First-principles data

1. Gd$_{2}$ZrO$_{5}$ (Pnma): an estimate of Ce³⁺'s light (PBEsol ΔSCF and a learned potential's force constants, scaled to measurement) estimated E$_{em}$ (Ce³⁺, 5d→4f) 2.71 eV
2. Ca4NF5 (Immm): an estimate of Ce³⁺'s light (PBEsol ΔSCF and a learned potential's force constants, scaled to measurement) estimated E$_{em}$ (Ce³⁺, 5d→4f) 2.16 eV
3. Lu$_{4}$Hf$_{3}$O$_{12}$ (P$\bar{1}$): an estimate of Ce³⁺'s light (r2SCAN+U ΔSCF and a learned potential's force constants, scaled to measurement) estimated E$_{em}$ (Ce³⁺, 5d→4f) 2.46 eV
4. SrMg3SiN4 (I41/a): an estimate of Ce³⁺'s light (r2SCAN+U ΔSCF and a learned potential's force constants, scaled to measurement) estimated E$_{em}$ (Ce³⁺, 5d→4f) 2.31 eV